First-principles data

With GW (G₀W₀@r2SCAN), we obtain for triclinic Mg9Be6O4N7F (P1) a theoretical band gap of 6.00 eV.
Calculations on trigonal W15Te6Se10S14 (P3) with HSE06+D3 yield a theoretical band gap of 1.13 eV.
Calculations on SbAs (Pnma) with HSE yield a theoretical band gap of 0.11 eV. Experimentally, SbAs (R3m) has a band gap of 0 eV (metallic, no gap).
With r²SCAN, we obtain for tetragonal SrBeSbF (P4/nmm) a theoretical band gap of 0.91 eV.
Calculations on rock salt magnesium selenide (Fm-3m) with HSE yield a theoretical band gap of 2.65 eV. Measurements on MgSe (zinc blende, F-43m) find a band gap of 4.05 eV (300 K).
Calculations on cubic W3Al (Fm-3m) with r²SCAN yield a theoretical band gap of 0.00 eV.
Calculations on ScMn3Co8Si4 (Pm-3m) with r²SCAN yield a theoretical band gap of 0.00 eV.
With r²SCAN, we obtain for arsenopyrite-type RhP2 (P21/c) a theoretical band gap of 0.45 eV. In experiments on RhP2 (P21/c), the optical gap is 1.0 eV (300 K, direct, approximate).
With HSE, we obtain for orthorhombic MgPd3O6 (Cmmm) a theoretical band gap of 1.38 eV.
Calculations on orthorhombic K5AlO4 (Pbca) with HSE yield a theoretical band gap of 3.94 eV.
Calculations on HfB2O5 (P21/c) with HSE yield a theoretical band gap of 6.27 eV.
Calculations on tetragonal niobium digermanide (I4/mmm) with r²SCAN yield a theoretical band gap of 0.00 eV. Experimentally, NbGe2 (phase not stated) has a band gap of 0 eV (metallic, no gap).
Calculations on triclinic C10H17 (P-1) with HSE06+D3 yield a theoretical band gap of 3.74 eV.
Calculations on hexagonal lithium peroxide (P6_3/mmc) with HSE yield a theoretical band gap of 4.28 eV. When Li2O2 (P63/mmc) is measured, the optical gap is 3.0 eV (powder, 295 K, UV/Vis diffuse reflectance).
With SCAN, we obtain for triclinic PbLaSn2GeP3S12 (P1) a theoretical band gap of 2.21 eV.
Calculations on tetragonal Tl2GaGe2Si2BO12 (I-4) with r²SCAN yield a theoretical band gap of 4.52 eV.
Calculations on cubic tellurium (Pm-3m) (NM calculation) with r2SCAN+rVV10 yield a theoretical band gap of 0.00 eV. As measured, Te (P3121) has a band gap of 0.34 eV (crystalline Te).
Calculations on CaFe2O4-type strontium yttrium oxide with HSE yield a theoretical band gap of 5.31 eV. In experiments on SrY2O4 (Pnma), the band gap is 6.1 eV (vacuum-ultraviolet reflectance).
Calculations on Bi2WO6 (Pca21) with HSE yield a theoretical band gap of 3.37 eV.
With HSE, we obtain for Ru2VIn (Fm-3m) a theoretical band gap of 0.18 eV.
With HSE, we obtain for monoclinic CuCdAlS3 (Cm) a theoretical band gap of 1.93 eV.
With HSE, we obtain for YAl3C3 (P63/mmc) a theoretical band gap of 0.60 eV.
With HSEsol, we obtain for stannite Ag2CdGeSe4 (I-42m) a theoretical band gap of 0.81 eV.
With r²SCAN, we obtain for triclinic Pb3Ti4SnW4O24 (P1) a theoretical band gap of 2.12 eV.